With r²SCAN+rVV10, we obtain for AlCuNiZr (#216) an average volume per atom of 14.3 Å3/atom. With DFT-r2SCAN, we obtain for ZrH (#218) (spin polarization neglected) an average volume per atom of 12.4 Å3/atom. In the lab, ZrH (P42/mmc) shows a volume of 13.01 Å³/atom (diffraction). With DFT-r2SCAN, we obtain for CoCsH$_3$ (#194) an average volume per atom of 15.2 Å3/atom. Calculations on LaCaKH$_6$ (#174) with DFT-r2SCAN yield an average volume per atom of 13.9 Å3/atom. Calculations on TiF$_3$ (#15) with r²SCAN+U yield an average volume per atom of 13.8 Å3/atom. Measurements on TiF3 (R-3c) find a volume of 14.53 Å³/atom (diffraction). Calculations on NbInSr$_2$O$_6$ (#14) with DFT-r2SCAN yield an average volume per atom of 13.4 Å3/atom. In experiments on NbInSr2O6 (P21/c), the volume is 13.35 Å³/atom (diffraction). Calculations on NiZnLa$_2$O$_5$ (#46) with r²SCAN+U yield an average volume per atom of 13.5 Å3/atom. With DFT-r2SCAN, we obtain for Sr2MgMn2Sb2O2 (I4/mmm) an average volume per atom of 19.9 Å3/atom. Calculations on Cr$_2$NiTe$_4$ (#12) with DFT-PBE yield an average volume per atom of 22.7 Å3/atom. Calculations on Na3Bi2O2F5 (I4/mmm) with DFT-r2SCAN yield an average volume per atom of 14.3 Å3/atom. With rev-vdW-DF2, we obtain for S$_5$O$_4$ (#82) an average volume per atom of 16.9 Å3/atom. Calculations on MoNpUB$_6$ (#55) with DFT-r2SCAN yield an average volume per atom of 10.9 Å3/atom.